DFT results

formula	symmetry	case	method	V/N [Å³ per atom]	experiment
orthorhombic AgAlTe2	Pmn21	(100) biaxial strain, ε = +0.8%	rev-vdW-DF2	32.0	unstrained AgAlTe2 (I-42d): volume 29.31 Å³/atom (diffraction)
trigonal Fr2HfF6	P-3m1	-	r2SCAN+D3(BJ)-ATM	20.3	-
tetragonal IrPO4	I41md	-	MACE-MPA-0 (machine-learned potential)	9.8	-
trigonal CGe8Si3	P3m1	-	GGA-PBEsol	20.1	-
trigonal Li3F2Cl	P-3m1	-	PET-MAD-S 1.6 (machine-learned potential)	10.9	-
alpha-MgH2	-	-	GGA-PBEsol	10.0	volume 10.27 Å³/atom (diffraction)
tetragonal Sr2MgO2ClBr	I4mm	-	r²SCAN	19.1	-
rhombohedral Be3ZnS2Se2	R3m	-	TM	16.8	-
HfNbCN	I41md	-	r²SCAN	11.5	-
tetragonal Mg2Y3Sc	P4/mmm	+1.5% uniaxial deformation along [100]	GGA-PBEsol	27.0	-
cubic MnS2	Pa-3	-	GGA-PBEsol	13.4	-
tetragonal CoNiSn4	P4/mmm	-	r²SCAN	19.6	-